Relaxed structures from a DFT study of interstitial Cl in ZrSiO4 (I41/amd)

They can include metastable forms and reference structures, such as a clean host or a free molecule. Learned potentials proposed many of the starting structures, and made any amorphous part.

A periodic cell (ClO64Si16Zr16, charge +1), relaxed in r2SCAN with forces of up to 0.22 eV/Å left:
97
Lattice="6.6226 -6.6226 5.988 6.6226 6.6226 5.988 -6.6226 -6.6226 5.988" pbc="T T T"
O 1.194 -1.943 2.686
O -1.224 -1.707 2.667
Si -0.01 -1.705 3.748
Zr 3.303 1.71 3.804
O 3.242 -0.432 4.08
O 3.354 -2.876 4.176
O 0.021 -0.418 4.744
O -0.025 -2.87 4.871
Zr 0.05 -4.951 5.229
Si 3.301 -1.62 5.213
O -4.434 -4.719 5.546
O -2.007 -4.827 5.598
O 2.124 -4.963 5.656
O 4.568 -4.979 5.671
O 4.513 1.634 5.651
O 2.087 1.651 5.675
O 2.087 -1.626 6.294
O 4.53 -1.594 6.278
Si -3.216 -4.786 6.632
Si 3.336 -4.955 6.735
Zr 0 -1.642 6.742
Zr 6.622 -1.633 6.722
Si 3.305 1.654 6.744
Zr 6.598 4.822 6.747
O 6.614 -3.737 7.125
O 6.567 2.811 7.119
O -0.014 -6.164 7.151
O 0.006 -3.721 7.189
O 6.649 0.415 7.154
O 6.404 -6.177 7.361
Cl -4.956 -6.294 7.488
O -3.077 -6.173 7.611
O 3.324 -6.165 7.817
O -3.302 -3.736 7.844
O 3.306 -3.722 7.779
O 3.319 0.443 7.82
O 3.317 2.886 7.794
Zr -3.289 -8.425 8.218
Zr 3.311 -8.258 8.242
Si -0.024 -4.954 8.233
Zr 3.31 -1.646 8.225
Si 6.638 1.624 8.23
Si 6.528 -4.788 8.336
O -1.228 -8.269 8.649
O 1.215 -8.255 8.649
O 5.409 -1.649 8.646
O 7.845 -1.664 8.668
O -1.218 -1.593 8.69
O 1.224 -1.625 8.674
O -1.255 -4.977 9.298
O 1.188 -4.964 9.312
O 5.426 1.643 9.29
O 7.866 1.668 9.288
O 5.319 -4.83 9.369
O 7.745 -4.714 9.424
Si -0.003 -8.263 9.712
Zr 3.263 -4.951 9.738
Si 6.619 -1.635 9.736
Zr 9.945 1.639 9.747
Zr 3.343 1.689 9.693
Si 0.011 -1.62 9.755
O 3.342 -9.449 10.111
O 3.336 -2.869 10.096
O 3.307 -7.028 10.163
O 9.948 -2.864 10.18
O 3.292 -0.418 10.223
O 9.938 -0.431 10.166
O -0.014 -9.488 10.775
O -0.005 -7.053 10.79
O -0.043 -2.877 10.791
O 6.589 -2.825 10.845
O 6.627 -0.404 10.793
O 0.07 -0.431 10.888
Zr 0.009 -11.536 11.165
Si 3.315 -8.259 11.22
Zr -0.011 -4.982 11.208
Si 3.32 -1.706 11.22
Si 9.937 -1.641 11.245
Zr 6.588 -4.933 11.264
O 2.068 -4.955 11.668
O 4.507 -4.979 11.665
O 2.089 -8.287 12.289
O 4.525 -8.273 12.309
O 2.115 -1.942 12.28
O 4.535 -1.706 12.301
O 8.718 -1.634 12.307
O 11.162 -1.646 12.307
Si 3.296 -4.999 12.726
Zr 6.622 -1.635 12.713
O 6.615 -6.179 13.135
O 6.617 -3.735 13.162
O 3.284 -6.208 13.802
O 3.365 -3.811 13.837
Zr 3.313 -8.253 14.233
Si 6.628 -4.968 14.212
O 5.421 -4.988 15.305
O 7.846 -4.972 15.281

A periodic cell (ClO64Si16Zr16, atomic moments summing to 0.9 μB), relaxed in r2SCAN with forces of up to 0.27 eV/Å left:
97
Lattice="6.6226 -6.6226 5.988 6.6226 6.6226 5.988 -6.6226 -6.6226 5.988" pbc="T T T"
O 1.227 -1.66 2.654
O -1.206 -1.642 2.657
Si 0.014 -1.643 3.73
Zr 3.314 1.692 3.731
O 3.316 -2.856 4.149
O 3.29 -0.409 4.164
O -0.004 -2.853 4.815
O 0.036 -0.419 4.795
Zr 0.023 -4.931 5.234
Si 3.301 -1.638 5.217
O -4.511 -4.969 5.645
O 4.556 -4.952 5.643
O 4.534 1.67 5.65
O -2.076 -4.94 5.664
O 2.116 -4.92 5.675
O 2.092 1.694 5.66
O 2.093 -1.648 6.305
O 4.526 -1.626 6.282
Si -3.302 -4.943 6.733
Si 3.353 -4.935 6.732
Zr -0.042 -1.587 6.714
Zr 6.614 -1.635 6.732
Si 3.316 1.696 6.717
Zr 6.63 4.997 6.719
O -0.001 -6.147 7.106
O 6.648 2.9 7.119
O 6.665 -6.17 7.158
O 0.059 -3.699 7.226
O 6.624 -3.731 7.16
O 6.624 0.47 7.151
O 3.352 -6.165 7.797
O -3.337 -6.134 7.834
O -3.317 -3.711 7.788
O 3.426 -3.723 7.809
O 3.322 0.474 7.786
O 3.327 2.901 7.796
Zr 3.303 -1.575 8.14
Zr 3.324 -8.266 8.22
Zr -3.292 -8.237 8.238
Si 0.006 -4.982 8.228
Si 6.652 -4.954 8.226
Si 6.638 1.696 8.218
O 1.037 -1.28 8.539
O -1.328 -1.575 8.616
O 5.4 -1.591 8.609
O 7.819 -1.639 8.645
O 1.23 -8.25 8.663
O -1.207 -8.248 8.69
O 1.194 -5.214 9.301
O -1.23 -4.962 9.283
O 5.442 -5.007 9.305
O 7.859 -4.916 9.304
O 5.412 1.698 9.285
O 7.856 1.711 9.294
Si 0.015 -8.257 9.74
Zr 3.391 -5.053 9.739
Si 6.6 -1.617 9.716
Si -0.128 -1.535 9.688
Zr 3.325 1.667 9.723
Zr 9.95 1.676 9.72
Cl 2.083 -2.92 9.924
O 3.305 -9.508 10.145
O 3.305 -7.09 10.122
O 3.373 -0.462 10.12
O 9.917 -2.846 10.154
O 9.916 -0.403 10.166
O 4.104 -2.943 10.537
O -0.253 -2.803 10.748
O 0.023 -9.485 10.799
O -0.027 -7.059 10.836
O 6.639 -2.831 10.8
O -0.022 -0.391 10.826
O 6.626 -0.391 10.772
Zr 0.017 -11.555 11.221
Si 3.297 -8.291 11.214
Zr -0.014 -4.978 11.205
Zr 6.628 -4.939 11.219
Si 9.937 -1.627 11.225
Si 3.456 -1.596 11.292
O 4.549 -5.17 11.665
O 2.103 -5.003 11.659
O 2.074 -8.262 12.28
O 4.511 -8.265 12.276
O 2.171 -1.625 12.318
O 8.724 -1.627 12.305
O 11.148 -1.615 12.31
O 4.594 -1.385 12.42
Si 3.331 -4.991 12.723
Zr 6.65 -1.612 12.738
O 6.602 -6.106 13.082
O 6.599 -3.694 13.144
O 3.393 -3.727 13.744
O 3.267 -6.173 13.832
Zr 3.26 -8.257 14.209
Si 6.629 -4.929 14.2
O 5.421 -4.963 15.285
O 7.858 -4.933 15.265

A periodic cell (ClO64Si16Zr16, charge -1), relaxed in r2SCAN with forces of up to 0.24 eV/Å left:
97
Lattice="6.6226 -6.6226 5.988 6.6226 6.6226 5.988 -6.6226 -6.6226 5.988" pbc="T T T"
O -1.264 -1.702 2.675
O 1.169 -1.686 2.707
Zr 2.892 1.632 3.74
Si -0.061 -1.678 3.764
O 3.269 -2.847 4.191
O 3.217 -0.415 4.169
O -0.052 -2.893 4.842
O -0.12 -0.457 4.833
Zr 0.005 -4.996 5.233
Si 3.257 -1.625 5.255
O 2.17 -5.015 5.618
O 4.505 -4.969 5.594
O -4.556 -4.923 5.614
O -2.114 -4.911 5.741
O 1.994 1.651 5.71
O 4.467 1.663 5.698
O 2.038 -1.582 6.322
O 4.481 -1.6 6.32
Si -3.393 -4.965 6.745
Zr 6.587 4.978 6.748
Si 3.397 -5.028 6.83
Zr -0.026 -1.716 6.759
Zr 6.557 -1.72 6.756
Si 3.259 1.683 6.756
O -0.016 -6.251 7.091
O 6.74 -6.224 7.098
O 0.375 -3.842 7.105
O 6.414 -3.813 7.162
O 6.555 0.398 7.217
O 6.577 2.854 7.211
O -3.48 -6.215 7.775
O -3.553 -3.757 7.823
O 3.262 -3.668 7.773
O 3.256 0.473 7.844
O 3.245 2.927 7.814
O 2.309 -5.935 7.858
O 4.522 -5.795 7.93
Si 0.783 -5.155 8.002
Zr -3.372 -8.287 8.25
Zr 3.265 -8.215 8.235
Si 6.181 -5.085 8.207
Zr 3.262 -1.645 8.252
Si 6.569 1.629 8.272
O 7.779 -1.704 8.648
O -1.278 -8.275 8.682
O 1.163 -8.301 8.68
O -1.265 -1.784 8.653
O 1.17 -1.687 8.685
O 5.347 -1.691 8.694
Cl -1.338 -4.929 9.104
O 7.569 -5.141 9.271
O 7.798 1.634 9.329
O 5.348 1.662 9.338
O 1.173 -4.779 9.532
O 5.386 -4.523 9.58
Zr 3.341 -4.935 9.748
Si -0.058 -1.709 9.746
Si 6.582 -1.688 9.747
Zr 3.266 1.683 9.749
Si -0.057 -8.282 9.754
Zr 9.913 1.651 9.785
O 3.265 -9.459 10.136
O 3.298 -7.037 10.143
O 9.904 -0.489 10.14
O 3.24 -2.855 10.177
O 9.808 -2.916 10.191
O 3.268 -0.414 10.194
O -0.049 -9.505 10.822
O -0.042 -7.057 10.82
O -0.061 -0.455 10.769
O 6.561 -0.439 10.775
O -0.094 -2.866 10.885
O 6.709 -2.84 10.888
Zr -0.031 -11.619 11.232
Si 3.267 -8.261 11.23
Si 9.873 -1.677 11.237
Si 3.26 -1.648 11.249
Zr -0.028 -4.964 11.332
Zr 6.514 -4.961 11.278
O 4.466 -5.01 11.736
O 2.031 -4.993 11.751
O 2.036 -8.25 12.288
O 4.476 -8.324 12.317
O 2.043 -1.696 12.318
O 4.487 -1.668 12.312
O 8.682 -1.622 12.339
O 11.085 -1.614 12.323
Zr 6.574 -1.688 12.731
Si 3.249 -4.989 12.796
O 6.567 -6.248 13.19
O 6.561 -3.782 13.18
O 3.264 -6.218 13.847
O 3.272 -3.757 13.848
Zr 3.249 -8.297 14.231
Si 6.582 -5.013 14.238
O 5.369 -4.995 15.302
O 7.811 -4.975 15.29

A periodic cell (ClO64Si16Zr16, atomic moments summing to 0.9 μB), relaxed in r2SCAN with forces of up to 0.19 eV/Å left:
97
Lattice="6.6226 -6.6226 5.988 6.6226 6.6226 5.988 -6.6226 -6.6226 5.988" pbc="T T T"
O -1.281 -1.694 2.678
O 1.152 -1.695 2.708
Si -0.075 -1.687 3.767
Zr 2.936 1.648 3.755
O 3.264 -2.842 4.191
O 3.205 -0.407 4.181
O -0.066 -2.899 4.85
O -0.117 -0.463 4.834
Zr -0.001 -5.003 5.24
Si 3.253 -1.625 5.258
O 2.174 -4.984 5.612
O -4.548 -4.924 5.612
O 4.518 -4.937 5.576
O 1.981 1.651 5.712
O 4.444 1.663 5.693
O -2.106 -4.919 5.755
O 2.04 -1.598 6.335
O 4.478 -1.608 6.32
Si -3.391 -4.957 6.754
Si 3.405 -4.974 6.794
Zr -0.027 -1.735 6.767
Zr 6.561 -1.706 6.751
Si 3.241 1.672 6.759
Zr 6.574 4.957 6.752
O 0.051 -6.273 7.093
O 6.8 -6.223 7.096
O 0.419 -3.862 7.116
O 6.471 -3.795 7.152
O 6.549 0.407 7.205
O 6.555 2.851 7.207
O -3.501 -6.2 7.79
O 2.428 -5.947 7.843
O 4.703 -5.792 7.752
O -3.559 -3.743 7.821
O 3.302 -3.689 7.816
O 3.252 0.465 7.843
O 3.238 2.909 7.823
Si 0.867 -5.185 7.969
Zr 3.236 -8.268 8.238
Si 6.286 -5.056 8.19
Zr -3.383 -8.263 8.271
Zr 3.261 -1.635 8.252
Si 6.561 1.628 8.272
O -1.283 -8.273 8.676
O 1.158 -8.296 8.683
O -1.264 -1.778 8.651
O 1.172 -1.693 8.697
O 5.337 -1.69 8.682
O 7.773 -1.702 8.654
Cl -1.34 -4.926 9.087
O 7.581 -5.086 9.295
O 7.786 1.634 9.331
O 5.346 1.653 9.344
O 1.172 -4.858 9.525
O 5.304 -4.684 9.51
Si -0.064 -1.709 9.749
Si 6.565 -1.694 9.739
Si -0.068 -8.277 9.75
Zr 3.275 1.68 9.757
Zr 9.906 1.659 9.779
Zr 3.245 -4.888 9.892
O 3.257 -9.458 10.144
O 3.304 -7.024 10.141
O 9.891 -0.476 10.149
O 9.818 -2.906 10.194
O 3.235 -2.837 10.209
O 3.264 -0.404 10.192
O -0.049 -9.501 10.814
O -0.054 -7.056 10.822
O -0.076 -0.458 10.778
O 6.56 -0.459 10.783
O -0.087 -2.878 10.881
O 6.611 -2.882 10.851
Zr -0.008 -11.608 11.2
Si 3.271 -8.25 11.233
Si 9.86 -1.668 11.241
Zr -0.079 -4.976 11.327
Zr 6.512 -4.996 11.278
Si 3.248 -1.615 11.266
O 2.028 -4.958 11.757
O 4.447 -4.98 11.752
O 4.477 -8.315 12.321
O 2.037 -8.229 12.287
O 2.029 -1.678 12.328
O 8.656 -1.664 12.329
O 4.47 -1.639 12.329
O 11.064 -1.592 12.338
Zr 6.555 -1.704 12.725
Si 3.238 -4.972 12.826
O 6.568 -6.251 13.177
O 6.562 -3.791 13.168
O 3.251 -6.209 13.853
O 3.256 -3.739 13.863
Zr 3.244 -8.298 14.239
Si 6.582 -5.018 14.229
O 5.37 -4.995 15.291
O 7.81 -4.981 15.286

A periodic cell (ClO64Si16Zr16, charge +3), relaxed in r2SCAN with forces of up to 0.28 eV/Å left:
97
Lattice="6.6226 -6.6226 5.988 6.6226 6.6226 5.988 -6.6226 -6.6226 5.988" pbc="T T T"
O 1.202 -1.672 2.632
O -1.223 -1.858 2.65
Si 0.007 -1.715 3.733
Zr 3.399 1.554 3.868
O 3.298 -2.899 4.138
O 3.28 -0.478 4.17
O 0.036 -2.901 4.826
O -0.014 -0.455 4.785
Zr 0.006 -4.971 5.22
Si 3.273 -1.707 5.226
O -4.562 -5.122 5.622
O 2.089 -4.952 5.617
O 4.545 -5.004 5.721
O -2.105 -4.914 5.694
O 2.111 1.615 5.694
O 4.554 1.596 5.699
O 2.079 -1.681 6.311
O 4.504 -1.696 6.278
Zr 6.534 -1.578 6.581
Si -3.354 -5.071 6.682
Si 3.263 -4.986 6.73
Zr 0.025 -1.667 6.714
Zr 6.643 4.816 6.691
Si 3.321 1.619 6.769
O -0.014 -6.189 7.13
O 6.747 -6.145 7.15
O 6.842 -3.652 7.059
O 6.626 2.807 7.122
O -0.002 -3.745 7.151
O 6.668 0.396 7.167
O -3.713 -3.737 7.697
O 3.113 -6.203 7.801
O 3.274 -3.772 7.812
O 3.325 0.404 7.824
O 3.317 2.847 7.817
O -3.287 -6.164 7.853
Zr -3.32 -8.304 8.199
Zr 3.265 -8.328 8.215
Si -0.031 -4.971 8.2
Si 7.926 -3.672 8.218
Zr 3.301 -1.673 8.228
Si 6.625 1.62 8.236
Cl 5.73 -6.079 8.386
O -1.244 -8.27 8.612
O 1.2 -8.28 8.619
O -1.183 -1.646 8.644
O 5.44 -1.638 8.584
O 7.865 -2.065 8.741
O 1.236 -1.649 8.658
O 5.437 -4.762 9.235
O 1.156 -4.972 9.313
O -1.255 -4.929 9.267
O 5.406 1.635 9.306
O 7.856 1.642 9.279
O 7.94 -4.761 9.377
Si -0.028 -8.277 9.668
Zr 3.171 -4.955 9.722
Si 0.032 -1.643 9.733
Zr 3.303 1.642 9.718
Zr 9.925 1.668 9.723
Si 6.533 -1.7 9.755
O 3.377 -7.06 10.122
O 3.32 -2.886 10.139
O 10.04 -2.901 10.1
O 3.348 -0.45 10.136
O 9.911 -0.459 10.12
O 3.226 -9.507 10.174
O -0.038 -9.485 10.745
O -0.048 -7.043 10.736
O 6.687 -0.452 10.742
O 0.005 -2.893 10.779
O 6.486 -2.903 10.822
O -0.002 -0.449 10.831
Zr -0.02 -11.571 11.173
Si 3.291 -8.268 11.222
Zr 0.007 -4.97 11.213
Si 3.318 -1.661 11.21
Si 9.952 -1.693 11.199
Zr 6.647 -4.973 11.275
O 2.084 -4.975 11.637
O 4.532 -4.98 11.586
O 8.711 -1.749 12.247
O 4.52 -8.321 12.304
O 2.078 -8.174 12.316
O 2.09 -1.666 12.276
O 4.528 -1.627 12.285
O 11.158 -1.629 12.297
Si 3.334 -4.947 12.682
Zr 6.615 -1.662 12.707
O 6.605 -6.198 13.136
O 6.614 -3.763 13.14
O 3.335 -6.16 13.777
O 3.327 -3.743 13.761
Zr 3.458 -8.142 14.202
Si 6.612 -4.981 14.214
O 5.392 -4.987 15.292
O 7.83 -4.977 15.281

A periodic cell (ClO64Si16Zr16, atomic moments summing to 0.9 μB), relaxed in r2SCAN with forces of up to 0.21 eV/Å left:
97
Lattice="6.6226 -6.6226 5.988 6.6226 6.6226 5.988 -6.6226 -6.6226 5.988" pbc="T T T"
O 1.182 -1.987 2.7
O -1.233 -1.68 2.677
Si -0.016 -1.72 3.754
Zr 3.32 1.68 3.77
O 3.279 -0.444 4.12
O 3.343 -2.88 4.176
O 0.029 -0.439 4.759
O -0.055 -2.882 4.878
Zr 0.013 -4.962 5.237
Si 3.304 -1.643 5.23
O 4.51 -4.943 5.635
O -4.46 -4.833 5.599
O -2.051 -4.837 5.584
O 2.086 -4.971 5.659
O 2.08 1.637 5.664
O 4.506 1.623 5.66
O 2.082 -1.651 6.3
O 4.527 -1.62 6.298
Si 3.307 -4.966 6.73
Si -3.218 -4.901 6.697
Zr -0.008 -1.651 6.745
Zr 6.621 -1.64 6.731
Si 3.291 1.641 6.742
Zr 6.607 4.901 6.751
O 6.617 -3.719 7.147
O 6.546 2.835 7.128
O 0.008 -6.172 7.177
O 6.239 -6.115 7.214
O -0.012 -3.733 7.188
O 6.636 0.424 7.16
Cl -4.732 -6.426 7.634
O 3.296 -6.183 7.805
O -2.623 -6.091 7.756
O -3.348 -3.748 7.835
O 3.3 -3.74 7.783
O 3.297 0.427 7.821
O 3.296 2.871 7.8
Zr -3.273 -8.395 8.232
Zr 3.31 -8.274 8.24
Zr 3.308 -1.663 8.229
Si 6.616 1.642 8.23
Si -0.01 -4.951 8.251
Si 6.506 -4.869 8.281
O -1.209 -8.322 8.66
O 1.223 -8.265 8.659
O 1.217 -1.653 8.672
O 7.837 -1.651 8.679
O -1.224 -1.611 8.687
O 5.401 -1.646 8.655
O 1.215 -4.965 9.315
O 5.4 1.639 9.291
O 7.839 1.663 9.297
O -1.197 -4.887 9.367
O 5.32 -4.874 9.366
O 7.715 -4.747 9.398
Si 0.008 -8.28 9.729
Zr 3.275 -4.977 9.739
Si 6.61 -1.642 9.743
Zr 9.929 1.638 9.742
Zr 3.312 1.67 9.724
Si 0.003 -1.636 9.753
O 3.312 -9.471 10.125
O 3.352 -2.894 10.092
O 3.309 -7.05 10.167
O 9.937 -2.88 10.171
O 3.281 -0.452 10.216
O 9.929 -0.444 10.171
O 0.001 -9.496 10.8
O -0.012 -7.054 10.792
O -0.044 -2.866 10.811
O 6.579 -2.832 10.849
O 6.605 -0.417 10.809
O 0.063 -0.435 10.863
Zr -0.016 -11.563 11.222
Si 3.307 -8.278 11.228
Zr -0.009 -4.962 11.227
Zr 6.592 -4.944 11.24
Si 3.301 -1.736 11.22
Si 9.929 -1.662 11.241
O 2.074 -4.971 11.67
O 4.512 -4.989 11.674
O 2.084 -8.283 12.297
O 4.52 -8.284 12.313
O 2.084 -1.993 12.251
O 4.514 -1.709 12.304
O 8.706 -1.655 12.304
O 11.149 -1.673 12.308
Si 3.297 -5.002 12.735
Zr 6.614 -1.649 12.73
O 6.617 -6.191 13.145
O 6.623 -3.749 13.161
O 3.28 -6.216 13.808
O 3.352 -3.81 13.839
Zr 3.302 -8.277 14.232
Si 6.62 -4.976 14.222
O 5.408 -4.996 15.307
O 7.834 -4.977 15.295

A periodic cell (ClO64Si16Zr16, charge +2, atomic moments summing to 0.9 μB), relaxed in r2SCAN with forces of up to 0.35 eV/Å left:
97
Lattice="6.6226 -6.6226 5.988 6.6226 6.6226 5.988 -6.6226 -6.6226 5.988" pbc="T T T"
O -1.242 -1.818 2.643
O 1.199 -1.66 2.635
Si -0.02 -1.674 3.708
Zr 3.394 1.555 3.869
O 3.3 -2.894 4.146
O 3.286 -0.475 4.168
O 0.015 -2.874 4.808
O -0.021 -0.434 4.769
Zr 0.021 -4.955 5.224
Si 3.277 -1.701 5.227
O -4.516 -5.079 5.583
O 2.102 -4.96 5.644
O 4.543 -4.999 5.678
O -2.077 -4.918 5.705
O 2.108 1.606 5.687
O 4.551 1.592 5.697
O 2.081 -1.681 6.304
O 4.504 -1.689 6.283
Zr 6.533 -1.587 6.581
Si -3.339 -5.064 6.674
Si 3.304 -4.997 6.742
Zr 0.021 -1.667 6.687
Zr 6.628 4.859 6.681
Si 3.313 1.614 6.766
O 6.82 -6.277 6.914
O 6.872 -3.66 7.047
O -0.005 -6.191 7.131
O 0.01 -3.749 7.139
O 6.626 2.807 7.127
O 6.673 0.386 7.187
O -3.7 -3.735 7.7
O -3.304 -6.161 7.844
O 3.16 -6.22 7.805
O 3.319 -3.781 7.817
O 3.329 0.395 7.821
O 3.314 2.844 7.812
Zr -3.337 -8.301 8.201
Zr 3.29 -8.312 8.223
Cl 5.798 -5.798 8.215
Si -0.016 -4.971 8.2
Si 7.938 -3.664 8.219
Zr 3.3 -1.693 8.233
Si 6.628 1.627 8.241
O -1.249 -8.268 8.619
O 1.201 -8.285 8.627
O -1.191 -1.707 8.612
O 1.236 -1.697 8.624
O 5.44 -1.662 8.597
O 7.864 -2.057 8.736
O 1.167 -4.973 9.31
O -1.256 -4.93 9.255
O 5.406 1.638 9.306
O 7.85 1.658 9.301
O 7.943 -4.732 9.39
O 5.324 -4.755 9.533
Si -0.03 -8.286 9.674
Si 0.028 -1.693 9.692
Zr 3.314 1.643 9.709
Zr 3.222 -4.974 9.764
Si 6.538 -1.693 9.765
Zr 9.93 1.668 9.751
O 3.329 -7.069 10.145
O 3.287 -2.884 10.149
O 10.026 -2.904 10.099
O 3.349 -0.453 10.136
O 9.911 -0.468 10.125
O 3.242 -9.514 10.174
O -0.041 -9.493 10.749
O -0.051 -7.049 10.743
O -0.01 -0.468 10.723
O 6.685 -0.429 10.732
O 0.001 -2.909 10.771
O 6.533 -2.867 10.861
Zr 0.008 -11.623 11.155
Si 3.278 -8.279 11.225
Zr 0.009 -4.969 11.212
Si 3.313 -1.663 11.214
Si 9.944 -1.699 11.201
Zr 6.596 -4.97 11.271
O 2.067 -4.977 11.657
O 4.51 -4.995 11.708
O 4.509 -8.31 12.302
O 2.072 -8.195 12.325
O 2.092 -1.682 12.278
O 8.713 -1.735 12.257
O 11.155 -1.652 12.281
O 4.527 -1.629 12.287
Si 3.283 -4.95 12.735
Zr 6.62 -1.661 12.719
O 6.607 -6.217 13.142
O 6.614 -3.763 13.149
O 3.266 -6.168 13.819
O 3.28 -3.742 13.802
Zr 3.457 -8.143 14.205
Si 6.608 -4.991 14.206
O 5.384 -4.995 15.273
O 7.834 -4.985 15.265

A periodic cell (ClO64Si16Zr16, charge +3), relaxed in r2SCAN with forces of up to 0.38 eV/Å left:
97
Lattice="6.6226 -6.6226 5.988 6.6226 6.6226 5.988 -6.6226 -6.6226 5.988" pbc="T T T"
O -1.235 -1.875 2.644
O 1.196 -1.686 2.634
Si -0.016 -1.71 3.719
Zr 3.401 1.553 3.869
O 3.297 -2.9 4.14
O 3.278 -0.479 4.171
O -0.036 -0.428 4.733
O 0.024 -2.885 4.831
Zr 0.011 -4.967 5.224
Si 3.27 -1.708 5.227
O -4.549 -5.115 5.617
O 2.091 -4.951 5.621
O 4.545 -5.011 5.706
O -2.097 -4.912 5.697
O 2.114 1.606 5.694
O 4.554 1.593 5.702
O 2.074 -1.681 6.312
O 4.499 -1.701 6.281
Zr 6.53 -1.579 6.582
Si -3.345 -5.068 6.684
Si 3.269 -4.991 6.729
Zr 0.02 -1.666 6.713
Zr 6.641 4.812 6.711
Si 3.321 1.611 6.771
O -0.01 -6.188 7.13
O 6.845 -3.652 7.059
O 6.627 2.8 7.122
O 6.833 -6.138 7.18
O 0.005 -3.741 7.155
O 6.673 0.392 7.173
O -3.708 -3.734 7.698
O 3.104 -6.213 7.806
O 3.296 -3.785 7.821
O 3.33 0.395 7.826
O 3.314 2.84 7.818
O -3.285 -6.163 7.853
Zr -3.324 -8.302 8.203
Zr 3.265 -8.34 8.222
Cl 5.61 -5.948 8.192
Si -0.028 -4.971 8.2
Si 7.931 -3.67 8.219
Zr 3.3 -1.679 8.233
Si 6.629 1.616 8.241
O -1.248 -8.269 8.614
O 1.196 -8.285 8.621
O -1.182 -1.645 8.648
O 5.438 -1.64 8.587
O 7.867 -2.063 8.742
O 1.236 -1.647 8.663
O 1.157 -4.973 9.318
O -1.253 -4.927 9.267
O 5.47 -4.773 9.267
O 5.41 1.633 9.309
O 7.859 1.648 9.286
O 7.95 -4.755 9.38
Si -0.032 -8.278 9.669
Zr 3.167 -4.96 9.736
Si 0.032 -1.643 9.741
Zr 3.312 1.637 9.716
Zr 9.933 1.667 9.724
Si 6.532 -1.701 9.757
O 3.359 -7.064 10.128
O 3.313 -2.888 10.145
O 10.043 -2.899 10.105
O 3.35 -0.452 10.139
O 9.905 -0.459 10.122
O 3.224 -9.513 10.179
O -0.037 -9.487 10.744
O -0.052 -7.045 10.739
O 6.688 -0.453 10.743
O 0.004 -2.894 10.786
O 6.485 -2.906 10.822
O -0.002 -0.45 10.842
Zr -0.003 -11.573 11.164
Si 3.285 -8.271 11.225
Zr 0.004 -4.971 11.213
Si 3.316 -1.662 11.214
Si 9.952 -1.691 11.203
Zr 6.649 -4.986 11.262
O 2.081 -4.973 11.644
O 4.527 -4.979 11.587
O 8.711 -1.754 12.25
O 4.518 -8.317 12.305
O 2.076 -8.181 12.323
O 2.088 -1.664 12.282
O 4.527 -1.629 12.288
O 11.159 -1.614 12.301
Si 3.334 -4.945 12.687
Zr 6.614 -1.666 12.711
O 6.607 -6.203 13.127
O 6.616 -3.766 13.138
O 3.333 -6.159 13.78
O 3.33 -3.742 13.765
Zr 3.463 -8.137 14.207
Si 6.615 -4.986 14.207
O 5.399 -4.994 15.288
O 7.834 -4.987 15.277

A periodic cell (ClO64Si16Zr16, charge +4, atomic moments summing to 0.9 μB), relaxed in r2SCAN with forces of up to 0.22 eV/Å left:
97
Lattice="6.6226 -6.6226 5.988 6.6226 6.6226 5.988 -6.6226 -6.6226 5.988" pbc="T T T"
O 1.209 -1.719 2.627
O -1.214 -1.818 2.652
Si 0.02 -1.715 3.732
Zr 3.385 1.559 3.861
O 3.307 -2.905 4.141
O 3.276 -0.476 4.17
O -0.017 -0.402 4.7
O 0.029 -2.884 4.838
Zr 0.006 -4.971 5.226
Si 3.272 -1.706 5.225
O -4.567 -5.135 5.629
O 2.094 -4.948 5.614
O -2.106 -4.91 5.697
O 2.116 1.614 5.706
O 4.55 1.588 5.696
O 4.577 -4.994 5.752
O 2.073 -1.671 6.309
O 4.5 -1.702 6.281
Zr 6.536 -1.593 6.59
Si -3.353 -5.07 6.684
Si 3.263 -4.958 6.718
Zr 0.024 -1.672 6.725
Zr 6.649 4.771 6.702
Si 3.329 1.614 6.776
O -0.016 -6.184 7.122
O 6.86 -3.674 7.055
O 6.608 2.785 7.124
O 0.001 -3.738 7.161
O 6.667 0.379 7.17
O 6.781 -6.175 7.336
O -3.711 -3.738 7.7
O 3.163 -6.193 7.798
O 3.258 -3.769 7.824
O 3.333 0.402 7.832
O 3.333 2.841 7.825
O -3.301 -6.166 7.852
Zr 3.247 -8.355 8.219
Zr -3.312 -8.299 8.203
Cl 5.564 -6.04 8.226
Si -0.048 -4.972 8.197
Si 7.942 -3.658 8.219
Zr 3.302 -1.667 8.236
Si 6.627 1.596 8.242
O -1.242 -8.266 8.606
O 1.198 -8.265 8.614
O 5.435 -1.654 8.586
O 7.863 -2.065 8.739
O -1.178 -1.63 8.654
O 1.234 -1.63 8.672
O 5.424 -4.811 9.1
O 1.14 -4.993 9.315
O -1.266 -4.932 9.268
O 5.415 1.629 9.317
O 7.86 1.644 9.279
O 7.925 -4.74 9.383
Si -0.03 -8.27 9.662
Zr 3.125 -4.949 9.737
Zr 3.319 1.633 9.728
Zr 9.927 1.668 9.715
Si 6.531 -1.707 9.754
Si 0.032 -1.629 9.752
O 3.361 -7.058 10.116
O 3.315 -2.89 10.148
O 10.047 -2.897 10.111
O 3.351 -0.451 10.139
O 9.919 -0.45 10.124
O 3.231 -9.506 10.172
O -0.03 -9.483 10.732
O -0.057 -7.05 10.743
O 6.69 -0.46 10.743
O 0.01 -2.898 10.782
O 6.465 -2.921 10.81
O -0.005 -0.443 10.869
Zr 0.005 -11.55 11.142
Si 3.293 -8.263 11.223
Zr -0.011 -4.988 11.214
Si 3.318 -1.66 11.213
Si 9.959 -1.685 11.204
Zr 6.673 -4.971 11.286
O 2.079 -4.968 11.645
O 4.534 -4.982 11.557
O 4.528 -8.303 12.303
O 2.081 -8.176 12.315
O 2.088 -1.664 12.279
O 8.716 -1.748 12.254
O 4.526 -1.628 12.288
O 11.164 -1.619 12.31
Si 3.348 -4.947 12.674
Zr 6.612 -1.657 12.698
O 6.611 -6.195 13.124
O 6.623 -3.762 13.139
O 3.347 -6.156 13.773
O 3.345 -3.745 13.755
Zr 3.458 -8.142 14.208
Si 6.618 -4.981 14.208
O 5.404 -4.988 15.292
O 7.837 -4.978 15.277
